Simulation summary

SevenNet-l3i5 (machine-learned potential) predicts that CaAl2SiGeO8 in P3 has a volume of 13.7 Å³ per atom.
In the lab, Tl2S (P-3m1) shows a volume of 28.71 Å³/atom (diffraction). DFT (PBEsol) predicts that dithallium sulfide in P-3m1 (remark: doubtful: it relaxed to a cell whose proportions differ from the given one's by over 8%) has a volume of 29.2 Å³ per atom.
HSE06 hybrid DFT predicts that BaTa2S6 in P-31m has a volume of 26.6 Å³ per atom.
DFT (PBEsol) gives Pb3Sn2SeTe4 in R3m a volume of 31.4 Å³ per atom.
Experimentally, unstrained Mg2Si (Fm-3m) has a volume of 21.34 Å³/atom (diffraction). HSE06 hybrid DFT gives antifluorite dimagnesium silicide (+2% biaxial strain in the (001) plane) a volume of 21.8 Å³ per atom.
PET-MAD-S 1.6 (machine-learned potential) gives B3N2P in I-4m2 (-0.8% uniaxial strain along [110]) a volume of 7.6 Å³ per atom.
DFT (PBEsol) predicts that Ge5Se6 in C2/m has a volume of 21.9 Å³ per atom.
MS-PBEl predicts that V3In in Pm-3n has a volume of 15.2 Å³ per atom.